First-principles data

Li2PbI4 [C2/m] by HISS+SOC → calculated smallest direct gap 3.049 eV
zirconium digermanide [Fddd] by r2SCAN → average volume per atom 18.1 Å³ per atom; vs lab value: ZrGe2 (Cmcm): volume = 17.78 Å³/atom (diffraction)
ordered Cs1.25K0.75S0.5Se0.5 [Cm], -1.2% [100] uniaxial strain by PBEsol → calculated smallest direct gap 2.083 eV
MnInSn [I4mm] by r2SCAN → D(E) averaged from about 0.2 eV below to about 0.2 eV above EF 0.499 states/eV per atom, mean Fermi velocity ⟨vF⟩ 7.048 10⁵ m/s, spin polarization near the Fermi level -3.89 %, maximum site-projected spin moment 4.022 μB
MnTlAl2 [I4/mmm] by PET-OMat-S (machine-learned potential) (remark: not the ground state; without LO-TO splitting) → ω_max(Γ) 261 cm^-1
CuAlSSe [Cc] by mTASK → directional harmonic mean hole mass ⟨1/mh*⟩⁻¹ 0.804 m_e
ordered Cd0.25Zn0.75Se0.5S0.25Te0.25 [Cm] by HSE06 → average distance between S and its 4 nearest neighbours 2.456 angstrom, average distance between Se and its 4 nearest neighbours 2.525 angstrom
KNa2TlBr3Cl [Pm] by PET-OMat-S+D3(BJ) (machine-learned potential) → formation energy from the elements -1.72 eV/atom
TiAl3-type TaPd3 by LDA (remark: without LO-TO splitting) → ω_max(Γ) 225 cm^-1
Al4N3P [Pm], +1.5% biaxial strain in the (001) plane by PET-OMAD-S (machine-learned potential) → lowest zone-center optical phonon frequency (negative if imaginary) 167.0 cm^-1
In2GaAsSb2 [Imm2] by PBEsol → formation energy from the elements -0.11 eV/atom
RbTaSCl4 [C2], +1% (010) biaxial strain by PBEsol → static k value 8.3
PdCu3 [I4/mmm] by r²SCAN+rVV10 → average volume per atom 12.3 Å³ per atom; vs lab value: PdCu3 (P4/mmm): volume = 12.50 Å³/atom (diffraction)
ordered LiAlS0.5Se1.5 [C2] by PBEsol → shear sound speed (polycrystalline) 2.381 km/s, Debye temperature derived from elastic moduli 282.8 K
CsLaLuF7 [Amm2] by SevenNet-0 (machine-learned potential) → formation energy from the elements -3.87 eV/atom
hexagonal zirconium(II) oxide, -0.8% [1-100] uniaxial strain by PET-MAD-S 1.6 (machine-learned potential) (remark: without LO-TO splitting) → ω_max(Γ) 558 cm^-1
Ca2MgAl3 [R-3m] by r2SCAN → resistivity ρ at 300 K 12.6 μΩ·cm
Li2Ag2TiS4 [C222] by HSE06 → calculated E_gap 2.54 eV
CaIrRuSi2 [I-4m2], lattice fixed to that of CaIrRuGe2 by PBEsol → D(E) averaged from about 0.2 eV below to about 0.2 eV above EF 0.491 states/eV per atom
hcp elemental magnesium [P6_3/mmc], -2.4% [11-20] uniaxial strain by MS-B86bl → calculated E_gap 0.00 eV; vs lab value: unstrained Mg (P63/mmc): band gap = 0 eV (a metal, no gap)
tricopper diphosphide [P-4m2] by PBEsol (remark: without LO-TO splitting) → ω_max(Γ) 334 cm^-1
PdSnBi2 [Cmmm] by r²SCAN+SOC → average volume per atom 27.5 Å³ per atom
HfPd2Si2 [I4/mmm] by PET-OMAD-S (machine-learned potential) → formation energy from the elements -0.80 eV/atom
Ca3Cd2Cu2As4 [P-3m1], -0.75% (11-20) biaxial strain by LDA → strain energy 0.973 meV/atom, average in-plane stress (tensile positive) -1.024 GPa
BaAgGe3 [I4mm] by PBEsol (remark: without LO-TO splitting) → ω_max(Γ) 200 cm^-1
delta-Al3Ni2 [P-3m1] by HSE06 (remark: without LO-TO splitting) → ω_max(Γ) 377 cm^-1
niobium(III) nitride [Pm-3m], lattice fixed to that of NbO by r2SCAN → mean nearest-neighbour distance 2.109 angstrom, average distance from the N site to its 4 nearest neighbors 2.109 angstrom
B3 beryllium monosulfide, uniaxially strained by +2% along [001], zero transverse strain by HSE06 → calculated smallest direct gap 6.724 eV
BeCd3S2Se2 [R3m] by vdW-DF-cx → average volume per atom 23.9 Å³ per atom
ZnGePAs [I2_12_12_1] by M06-SX → calculated smallest direct gap 1.831 eV
Rb2LuScS4 [P-3m1] by r2SCAN → static k value 12.2
Ta2Mo3C2N3 [P3m1] by HSE06 → calculated E_gap 0.00 eV